Simulation summary

With HSE06 hybrid DFT, we obtain for copper zinc silicon sulfide (Cu2ZnSiS4) (space group #7) a computed direct band gap of 3.05 eV, a density ρ of 3.94 g/cm³ and a formation energy with respect to competing phases of -27 meV/atom. Measurements on Cu2ZnSiS4 (wurtz-stannite, Pmn21) find a smallest direct gap of 3.32 eV (300 K). Measurements on Cu2ZnSiS4 (β, orthorhombic) find a density of 3.981 g/cm³ (180 K, X-ray density).
Calculations on Cd4HgS5 (space group #160) with HSE06 hybrid DFT yield a computed direct band gap of 1.54 eV.
Calculations on NaCl-type strontium oxide with HSE06 hybrid DFT yield a computed direct band gap of 4.88 eV. Measurements on it find a smallest direct gap of 5.79 eV (at X, at an unstated temperature, by optical measurements, on a single crystal).
With HSE06 hybrid DFT, we obtain for Al2Ca5O14Si3 (space group #15) a computed direct band gap of 6.59 eV.
Calculations on Ca2MgO3 (space group #164) with HSE06 hybrid DFT yield a computed direct band gap of 6.01 eV.
Calculations on H9Ir2K3 (space group #194) with HSE06 hybrid DFT yield a computed direct band gap of 3.51 eV.
Calculations on Ni2SiO4 (space group Fd-3m) with r²SCAN+U yield a computed direct band gap of 3.71 eV.
With HSE06 hybrid DFT, we obtain for ZnSO4·H2O (space group C2/c) a computed direct band gap of 6.71 eV.
With HSEsol, we obtain for CaNbO4 (space group P21/c) a computed direct band gap of 3.83 eV and a density ρ of 4.47 g/cm³.
Calculations on BrSSc (space group #59) with HSE06 hybrid DFT yield a computed direct band gap of 3.19 eV.
Calculations on Ca2F2Mg5O22Si8 (space group #12) with HSE06 hybrid DFT yield a computed direct band gap of 7.06 eV.
With HSE06 hybrid DFT, we obtain for CaF6Sn (space group #225) a computed direct band gap of 8.14 eV.
With HSE06 hybrid DFT, we obtain for KLiZrSe3 (space group Cmcm) a computed direct band gap of 1.80 eV, a density ρ of 4.14 g/cm³ and a formation energy with respect to competing phases of 1 meV/atom.
Calculations on Ca6H2O19Si6 xonotlite (space group #2) with HSE06 hybrid DFT yield a computed direct band gap of 6.25 eV.
With HSE06 hybrid DFT, we obtain for CaClO2Sb (space group #11) a computed direct band gap of 4.90 eV.
With HSE06 hybrid DFT, we obtain for β-uranyl hydroxide a computed direct band gap of 4.74 eV.
Calculations on CsH3Mg (space group #166) with HSE06 hybrid DFT yield a computed direct band gap of 4.26 eV.
Calculations on magnesium scandium sulfide (MgSc2S4) (space group #227) with r2SCAN meta-GGA yield a computed direct band gap of 1.99 eV. Experimentally, it has a band gap of 3.0 eV (powder, 300 K, optical).
With HSE06 hybrid DFT, we obtain for calcium orthotellurate (Ca3TeO6) (space group #148) a computed direct band gap of 5.26 eV.
With HSE06 hybrid DFT, we obtain for GeMg2N4Si (space group #7) a computed direct band gap of 5.11 eV, a density ρ of 3.83 g/cm³ and a formation energy with respect to competing phases of 3 meV/atom.
With HSE06 hybrid DFT, we obtain for Ga4Sb2SeSn (space group #82) a computed direct band gap of 0.50 eV.
Calculations on AlC2O6Tl (space group #148) with HSE06 hybrid DFT yield a computed direct band gap of 5.54 eV.
Calculations on Ag2O14Sr9Zn4 (space group #12) with HSE06 hybrid DFT yield a computed direct band gap of 3.65 eV, a density ρ of 5.44 g/cm³ and a formation energy with respect to competing phases of -6 meV/atom.
With HSE06 hybrid DFT, we obtain for Sr3AsP2 (space group P-62m) a computed direct band gap of 1.79 eV.